First-principles data

r2SCAN run on ZrNbCN (Pmma, #51) finished: density = 7.479 g/cm³, mean distance to the nearest neighbour = 2.250 Å, lattice constant a = 5.426 Å, lattice constant b = 3.132 Å, lattice constant c = 5.492 Å, mean distance from the Zr site to its 6 nearest neighbours = 2.270 Å
TM run on ZrNbC2 (R3m, #160) finished: volume = 12.3 Å³/atom
r2SCAN run on Mg2V2O7 (C2/m) (remark: doubtful: two programs disagree under PBEsol) finished: lowest optical phonon at the zone centre (negative if imaginary) = 96.68 cm⁻¹
PET-OMat-S (machine-learned potential) run on Ta2CrTiMn2 (C2/m) finished: shear modulus (Hill average) = 71.44 GPa, Young's modulus (Hill average) = 192.6 GPa, Poisson's ratio (Hill average) = 0.348, longitudinal speed of sound in a polycrystal = 5.253 km/s, transverse speed of sound in a polycrystal = 2.536 km/s, elastic Debye temperature = 350.1 K
SevenNet-0 (machine-learned potential) run on VCrNi8 (P4/m), +2.4% biaxial strain in the (001) plane, other dimensions held (remark: without LO-TO splitting) finished: top optical phonon = 262 cm-1
r²SCAN+rVV10 run on VNi2Ga (P4/mmm) finished: energy of formation = -0.26 eV/atom
mBEEF run on SrCo2B2N (I4/mmm, #139), under 5 GPa pressure finished: density of states within about 0.2 eV of the Fermi level = 0.680 states/eV per atom
rVV10 run on SrGe2Br6 (C2/m, #12) finished: hole mass (harmonic mean over directions) = 1.147 m_e
HSE06 run on CsBiS2 (R3m, #160) finished: energy of formation = -0.76 eV/atom
r²SCAN+rVV10 run on HgCN2 (P2_1/c, #14) finished: volume = 15.0 Å³/atom; vs observed: volume = 15.25 Å³/atom (diffraction)
LDA run on AgGaS2 (R3m) (remark: doubtful) finished: mean electronic relative permittivity = 10.22, long-wavelength refractive index (mean over directions) = 3.196; vs observed: AgGaS2 (I-42d): electronic permittivity = 5.7 (optical reflectivity); AgGaS2 (chalcopyrite, I-42d): refractive index = 2.4
r²SCAN+D4 run on In6NP4As (P3m1, #156), under 1 GPa pressure finished: volume = 23.9 Å³/atom
HSE06 run on Hf2GeN4 (I-42d, #122), +2.4% [001] uniaxial strain finished: calculated band gap = 2.81 eV
rVV10 run on VMo2S3Se3 (P3m1, #156) (remark: doubtful) finished: density of states within about 0.2 eV of the Fermi level = 0.492 states/eV per atom, largest spin moment on one atom = 0.608 μB
HSE06 run on ZrSn2O6 (P-31m, #162) finished: energy of formation = -2.22 eV/atom
PET-MAD-S 1.6 (machine-learned potential) run on HfTaTi2N4 (Pmmm, #47) finished: lowest optical phonon at the zone centre (negative if imaginary) = -148.9 cm⁻¹
r2SCAN run on Cs2HfBrI5 (I4mm, #107) finished: mean electronic relative permittivity = 3.645, long-wavelength refractive index (mean over directions) = 1.909, birefringence (extraordinary less ordinary index) = -0.040
r2SCAN run on BaRhIrAl2 (I-4m2, #119) finished: density of states within about 0.2 eV of the Fermi level = 0.244 states/eV per atom, Drude plasma energy (mean over directions) = 2.236 eV, Drude plasma energy (in the basal plane) = 2.229 eV, resistivity times mean free path, ρλ (mean over directions) = 54.35 10⁻¹⁶ Ω m², resistivity times mean free path, ρλ (in the basal plane) = 60.83 10⁻¹⁶ Ω m²
SOGGA11 run on SrFeF6 (R-3, #148) finished: net moment = 0.25 μB/atom
PBEsol run on LuMoO4Cl (P-1, #2) finished: energy of formation = -2.51 eV/atom
N12 run on ordered ZnSe0.125Te0.875 (P-42m, #111) finished: mean electron mass = 0.09 m_e
HSE06 run on CsRbAu2Te2Se4 (C2, #5), +1% [100] uniaxial strain finished: calculated band gap = 1.74 eV
SCAN run on GaIn2Sb3 (P3m1, #156) finished: density of states within about 0.2 eV of the Fermi level = 0.037 states/eV per atom
r2SCAN run on LaMn2Sb2 (P-3m1, #164) finished: net moment = 0.00 μB/atom
r2SCAN run on FeNi2Se4 (C2/m, #12) (remark: doubtful; without LO-TO splitting) finished: top optical phonon = 229 cm-1
SG4 run on Ga3AlPN3 (Pm, #6) (remark: without LO-TO splitting) finished: top optical phonon = 626 cm-1
r2SCAN run on Ga3AlN2P2 (Cm, #8), -0.75% [010] uniaxial strain finished: lowest optical phonon at the zone centre (negative if imaginary) = 87.26 cm⁻¹
r2SCAN run on K2TaSBr5 (I4mm, #107) finished: lowest optical phonon at the zone centre (negative if imaginary) = -31.69 cm⁻¹, mean electronic relative permittivity = 3.580, long-wavelength refractive index (mean over directions) = 1.892
HSE12s run on Sr2CaInN (P4/mmm, #123) finished: volume = 27.8 Å³/atom
MACE-MPA-0 (machine-learned potential) run on WRh4 (I4/mmm, #139) finished: lowest optical phonon at the zone centre (negative if imaginary) = 92.36 cm⁻¹
HSE06 run on Fr2Cs3RbH6 (Cm) finished: calculated smallest direct gap = 3.130 eV
PET-MAD-S 1.6 (machine-learned potential) run on Sr2ZnAl6 (C2/m, #12) finished: bulk modulus = 51 GPa